Simulation summary

PET-OMAD-S (machine-learned potential) run on PbSnTe2 in P2/m finished: volume per atom = 32.3 Å³ per atom
HSE06 run on tetragonal perovskite SRO in No. 140, pressure: 1.5 GPa finished: net spin moment = 0.40 μB per atom [lab value: SrRuO3 (Pnma): net moment 0.324 μB/atom (roughly, extrapolated to 0 K, by SQUID magnetometry, on a single crystal)]
PET-MAD-S 1.6 (machine-learned potential) run on delta-titanium hydride, under uniaxial strain of +2% in the [110] direction finished: E_strained − E_unstrained = 0.695 meV atom⁻¹, uniaxial stress σ (positive in tension) = 1.648 GPa
HSE06 run on ZrSc2Pt3Hg3 in No. 38 finished: calculated band gap = 0.00 eV